DFT results

Task: estimate the PBEsol result for CoCr (Pm-3m) (on the lattice of CrAl).
Answer: total magnetic moment per atom 0.75 μ_B/atom

Q: What does r2SCAN give for Lu2ScNbO7 (Cmcm)?
A: The mean atomic volume is 12.3 A^3/atom.

Q: What does WC give for CdN2Zr (I41/amd) (remark: without LO-TO splitting)?
A: The ω_max(Γ) is 507 cm⁻¹.

Q: What does PBEsol give for Cd5S3SeTe (R3m) (remark: doubtful)?
A: The density of states within about 0.2 eV of the Fermi energy is 0.149 states/eV per atom.

Q: What does PBEsol give for CCr2In2 (P63/mmc) (on the lattice of Mo2In2C)?
A: The density of states within about 0.2 eV of the Fermi energy is 0.878 states/eV per atom, the spin polarization near E_F is 9.14 % and the maximum atom-resolved spin moment is 1.058 μB.

Q: What does TASK give for PbMoO4 (I41/a) (at 16 GPa)?
A: The m_h* (harmonic average over directions) is 1.004 mₑ.

Q: What does r2SCAN give for TaIrSi (Pnma)?
A: The Debye temperature Θ_D from the average sound velocity is 411.7 K.

Q: What does BLYP give for GaN2NiTi4 (P-6m2) (-0.5% uniaxial strain along [1-100])?
A: The density of states within about 0.2 eV of the Fermi energy is 0.750 states/eV per atom.

Task: estimate the LDA result for In3PtSn2Sr3 (P-62m) (-0.5% uniaxial strain along [0001]).
Answer: density of states within about 0.2 eV of the Fermi energy 0.403 states/eV per atom

Q: What does PBEsol give for BaCaMg4P4 (Cmme)?
A: The calculated direct band gap is 0.726 eV.

Task: estimate the PBEsol result for Ir3Ni2GeSi4 (Amm2).
Answer: mean atomic volume 13.8 A^3/atom

Q: What does HSE06+BSE give for C6H8S4 (P1) (at 4 GPa)?
A: The E_b (lowest direct exciton) is 1.678 eV and the excitation energy of the lowest-lying bright excitonic state is 2.416 eV.

Q: What does r2SCAN give for D023 MnPd3 (I4/mmm) (-4.5% biaxial strain in the (001) plane, other dimensions held)?
A: The total magnetic moment per atom is 1.20 μ_B/atom.

Task: estimate the r2SCAN+D4 result for C2H5F6N2Bi (P21/c).
Answer: lowest ω_opt(Γ) (< 0 if imaginary) 29.16 cm⁻¹, mean clamped-ion dielectric constant 2.288 and long-wavelength index of refraction (isotropic average) 1.513

Q: What does HSE06 give for Al3O2SSc9 (P-3m1)?
A: The calculated E_g is 0.00 eV.

Q: What does r2SCAN+rVV10 give for PbSe (I4/mmm)?
A: The mean atomic volume is 29.0 A^3/atom.
In experiments on PbSe (Fm-3m), the volume is 28.67 Å³/atom (298 K, diffraction).

Task: estimate the PBEsol result for Mn2RuGa (P4/mmm) (at 4 GPa).
Answer: mean atomic volume 12.6 A^3/atom

Task: estimate the SevenNet-0+D3(BJ) (machine-learned potential) result for CAsF5N2OTe2 (P21/c) (remark: doubtful: it relaxed to a cell whose proportions differ from the given one's by over 8%).
Answer: lowest ω_opt(Γ) (< 0 if imaginary) 16.36 cm⁻¹

Task: estimate the PBEsol result for ordered Zr2Te2.5S0.5 (C2/m) (+1.5% biaxial strain in the (010) plane).
Answer: mean atomic volume 25.9 A^3/atom

Q: What does N12 give for Fe2IrRhTi4 (P4/mmm)?
A: The total magnetic moment per atom is 0.17 μ_B/atom.

Q: What does r2SCAN+rVV10 give for C3H6O (P21/c)?
A: The m_h* (harmonic average over directions) is 5.588 mₑ.

Task: estimate the r2SCAN result for LuSe (P63/mmc).
Answer: calculated E_g 0.00 eV

Task: estimate the HSE06 result for C3Ge4Si (Pmm2) (at 8 GPa).
Answer: calculated E_g 0.00 eV

Task: estimate the r2SCAN+D3(BJ) result for CClF3 (Cmc21) (at 6 GPa).
Answer: mean atomic volume 12.0 A^3/atom